{"compound": "rhombohedral ordered ZnSe0.5Te0.5", "space_group": "R3m", "method": "r2SCAN meta-GGA", "average volume per atom [Å³ per atom]": 25}
{"compound": "hexagonal HfN (hafnium nitride)", "space_group": "P63/mmc", "system": "under biaxial strain of -0.5% in the (0001) plane", "method": "PET-OMat-S (machine-learned potential)", "average volume per atom [Å³ per atom]": 12, "experiment": "unstrained HfN (Fm-3m): volume = 11.53 Å³/atom (diffraction)"}
{"compound": "BaSrTi2O6", "space_group": "P4/mmm", "system": "+0.5% uniaxial strain along [001]", "method": "GGA-PBE", "average volume per atom [Å³ per atom]": 13}
{"compound": "rhombohedral CrPt3Si4", "space_group": "R3", "method": "PET-OMat-S (machine-learned potential)", "average volume per atom [Å³ per atom]": 14}